Formula  Space group  Case  Method  Remark  Result  measured
Cd4SeTe3  Pm  -  LAK  -  calculated bandgap 1.21 eV  -
Ga2NiTa  I4/mmm, tetragonal  -  DFT (PBE)  -  mean atomic volume 15.1 Å³ per atom  -
ordered Ta1.5Nb1.5Ge  R32, rhombohedral  -0.75% uniaxial strain along [0001]  DFT (PBE)  -  N(E) within ~0.2 eV of EF 1.210 states/eV per atom  -
wurtzite InP  P63mc, hexagonal  -  GFN1-xTB (tight binding)  -  C44 20.27 GPa; Poisson's ratio νH in the Hill approximation 0.333; Vickers hardness (empirical model) 3.849 GPa; polycrystalline longitudinal sound velocity 4.736 km/s; isotropic aggregate VS 2.372 km/s; Debye temperature (elastic) 265.0 K  InP (F-43m): Poisson's ratio = 0.36, microindentation hardness = 4.1 GPa, transverse speed of sound = 3.1 km/s, Debye temperature = 425 K; InP (zincblende, F-43m): longitudinal speed of sound = 5.13 km/s (300 K)
BiGaO3  R3c, rhombohedral  -2.25% biaxial strain in the (0001) plane, other dimensions held  DFT (PBEsol)  -  harmonic average of the effective mass of holes over crystal directions 1.465 m_0; E_strain 16.24 meV per atom; mean in-plane stress σ∥ (positive = tensile) -9.623 GPa  -
Hf2NbCN2  I4mm  -  MACE-MPA-0 (machine-learned potential)  -  mean atomic volume 11.7 Å³ per atom  -
Si8TaW3  I4/mmm, tetragonal  +2% uniaxial strain along [001]  MACE-MPA-0 (machine-learned potential)  -  E_strain 9.826 meV per atom; uniaxial stress σ (positive in tension) 11.35 GPa  -
CuSiO3  Ibam  -  MACE-MPA-0+D3(BJ) (machine-learned potential)  -  mean atomic volume 11.5 Å³ per atom  CuSiO3 (R-3): volume = 15.50 Å³/atom (diffraction)
GaInO6Zn3  R3m, rhombohedral  -  DFT (PBEsol)  -  harmonic average of the effective mass of holes over crystal directions 0.907 m_0  -
B2 HfPd  -  -  optB88-vdW  -  mean atomic volume 18.2 Å³ per atom  -
CsCl-type RuSi  Pm-3m  on the lattice of RuAl  DFT (PBE)  without LO-TO splitting  highest-frequency Γ mode without LO–TO splitting 160 1/cm  -
Al3LuO6  R3, rhombohedral  +1.6% uniaxial strain along [1-100]  optB88-vdW  -  electron effective mass m* 0.39 m_0  -
O6PbRu2Sn  P4/mmm, tetragonal  -  DFT (PBEsol)  doubtful  density of states at the Fermi level 0.472 states/eV per atom; largest atomic spin magnetic moment 0.843 μB  -
Li5O5Ta  C2/m, monoclinic  -  DFT (r2SCAN)  doubtful  electron effective mass m* 0.95 m_0  -
Ga2InMn3Ni6  P-3m1, trigonal  +2.4% biaxial strain in the (0001) plane, other dimensions held  DFT (PBE)  -  calculated bandgap 0.00 eV  -
ordered Na0.5Li0.5Ta0.5Nb0.5O3  R3, rhombohedral  -  DFT (PBEsol)  -  Debye temperature (elastic) 493.0 K  -